Calculated properties

[PBEsol] Pb2InNbO6 in Amm2 (remark: doubtful): effective mass of electrons = 0.90 m0
[PBE] CrFeAlSb in P21, +2% uniaxial strain along [001]: largest on-site spin moment = 2.152 μB, energy difference ΔE with respect to the unstrained lattice = 2.646 meV/atom, uniaxial stress (+ tensile, − compressive) = 2.722 GPa
[MACE-MPA-0 (machine-learned potential)] Ti3GeO8 in Cmmm: V/N = 10.4 Å3/atom
[PBE] BaSrHf2O6 in P4/mmm, +4.5% shear strain between [110] and [001] (remark: doubtful): harmonic average of the effective mass of holes over crystal directions = 1.302 m0
[SevenNet-l3i5 (machine-learned potential)] Pb2TiSnO6 in I4mm (remark: without LO-TO splitting): highest optical phonon frequency at Γ = 743 cm-1
[r2SCAN] paramelaconite (Cu4O3): near-Fermi-level density of states (DOS, window half-width ≈ 0.4 eV) = 0.238 states/eV per atom, spin polarization around the Fermi energy = -8.52 %, largest on-site spin moment = 0.557 μB; vs measured: ordered moment = 0.46 μB (single crystal, for Cu, single-crystal neutron diffraction)
[PBE] rock salt MgO, -1.2% biaxial strain in the (001) plane: calculated density = 3.551 g/cm³, average nearest-neighbor distance ⟨d_NN⟩ = 2.098 angstrom, shortest O–X distance (X in the first shell) = 2.098 angstrom, distance from oxygen to the furthest atom in its first coordination sphere = 2.141 angstrom, strain component in the direction normal to (001) = 0.823 %; vs measured: unstrained MgO (rock salt, Fm-3m): density = 3.584 g/cm³ (298 K, X-ray density)
[PBEsol] Ca2HfMnBi4 in P-4m2, +1.5% biaxial strain in the (001) plane, other dimensions held: net magnetization = 0.37 Bohr magnetons per atom
[PBEsol] Li2AuGa in F-43m: V/N = 14.7 Å3/atom; vs measured: volume = 14.81 Å³/atom (diffraction)
[vdW-DF-cx] MgCd4Se5 in I-4m2, -1% uniaxial strain along [110]: computed band gap = 0.93 eV
[LDA] W2HfSnS8 in C2/m (remark: doubtful: it includes the strain energy of another functional's geometry): E_f = -0.85 eV/atom
[LDA (VWN)+SOC] NbSSe, 2D form, +1% biaxial strain in its plane: near-Fermi-level density of states (DOS, window half-width ≈ 0.2 eV) = 0.912 states/eV per atom